Calculated properties

At the HSE03 level, the (110) surface of AlN [F-43m] (4.7 Å film) shows an IP of 5.84 eV. As measured, AlN (P63mc) has an ionisation energy of 9.5 eV (air-exposed epitaxial film, unchanged after sputter and anneal, synchrotron ARUPS).
At the LDA level, a cubic BP(110) slab (11.3 Å thick film) shows an IP of 5.73 eV.
At the HSE06@PBE level, an ordered Hg0.25Zn0.75S(11-20) slab [#156] (3.9 Å thick film) shows an IP of 6.94 eV.
At the PBEsol level, an ordered Sc0.25In0.5Al0.25N(010) slab [#8] (6.8 Å thick film) shows an IP of 5.01 eV.
According to r2SCAN, the (11-20) surface of ZnGeN2 [R3m] (6.4 Å film) has an IP of 5.71 eV.
According to PBE, the (10-10) surface of Li3Al2GaO6 [P31m] (13.9 Å film) has an IP of 5.85 eV.
According to PBEsol, an Y2ScAlO6(11-20) slab [#187] (3.5 Å thick film) has an IP of 5.92 eV.
At the r2SCAN+D3(BJ) level, a two-dimensional (2D) nanosheet of ordered HfS0.5Se1.5 [#6] (2-layer) (remark: doubtful) shows an IP of 5.94 eV.
At the HSE06 level, the (001) surface of SiSn [Pmma] (18.3 Å film, hydrogen-capped) shows an IP of 4.52 eV.
According to vdW-DF-cx, a (110) slab of hawleyite (CdS) (16.8 Å thick film) has an IP of 6.05 eV. In experiments on CdS (phase not stated), the ionisation energy is 6.7 eV (single crystal, (110) face, 1x1 surface).
According to PBE+D3(BJ), a hexagonal CdSe(11-20) slab (6.4 Å thick film) has an IP of 5.88 eV. In the lab, CdSe (P63mc) shows an ionisation energy of 6.6 eV (photoemission threshold).
According to PBE, a HfSiO4(110) slab [#216] (11.7 Å thick film) has an IP of 5.50 eV.
At the LDA level, a cubic ZrOS(001) slab (11.5 Å thick film) shows an IP of 5.00 eV.
According to PBEsol, a CdTaVO6(010) slab [#8] (5.5 Å thick film) has an IP of 7.28 eV.
At the LDA level, an InGaAlAs3(11-20) slab [#156] (6.2 Å thick film) shows an IP of 5.23 eV.
At the LDA level, a two-dimensional (2D) nanosheet of BAs [#42] (3-layer) shows an IP of 4.85 eV.
At the PBE level, an ordered InAs0.75Sb0.25(11-20) slab [#156] (11.1 Å thick film) shows an IP of 4.82 eV.
According to optB86b-vdW, a sheet of Sn2S3Se [Cm] (4 layers) (remark: doubtful) has an IP of 6.03 eV.
At the WC level, Ga substituting for In in a sheet of BiInSe3 (under -0.8% of biaxial strain in its plane, 1 in 7) (remark: doubtful) shows an IP of 5.95 eV.
At the PBE level, an alpha-NaFeO2-type KBiS2(11-20) slab (10.4 Å thick film) shows an IP of 4.39 eV.
According to HSE06@PBE, a two-dimensional (2D) nanosheet of BiAsSeTe2 [#160] (1-layer-thick film) (remark: doubtful) has an IP of 5.47 eV.
According to vdW-DF-cx, a (10-10) film of GaN (about 11 Å thick) has an IP of 5.64 eV.
At the optB86b-vdW level, a two-dimensional (2D) nanosheet of YCl3 [#12] (2-layer) shows an IP of 8.37 eV.
At the r2SCAN level, an ordered Hg0.5Cd0.5S0.5Te0.5(11-20) slab [#156] (8.7 Å thick film) shows an IP of 5.76 eV.
According to MS2, a GaAl2P3(11-20) slab [#156] (7.7 Å thick film) has an IP of 5.95 eV.
At the HSE06@PBE level, a Pt2GeCO2(010) slab [#7] (10.8 Å thick film) shows an IP of 6.56 eV.
According to PW91, a delafossite CuRhO2(11-20) slab [#166] (4.6 Å thick film) has an IP of 4.50 eV.
According to PBEsol, a Sr2PdO3(010) slab [#71] (7.9 Å thick film) has an IP of 3.37 eV.
At the PBEsol level, an ordered InAs0.5P0.5(11-20) slab [#156] (8.4 Å thick film) shows an IP of 5.25 eV.
At the PBE+D3 level, a two-dimensional (2D) nanosheet of tetragonal BiOI [#129] (2-layer) shows an IP of 6.27 eV.
According to r2SCAN, the (110) surface of LiMgAs [F-43m] (4.4 Å film) has an IP of 4.66 eV.
According to HSE06@PBE, a two-dimensional (2D) nanosheet of ordered WS0.5Se1.5 [#12] (1-layer-thick film) (remark: doubtful) has an IP of 5.26 eV.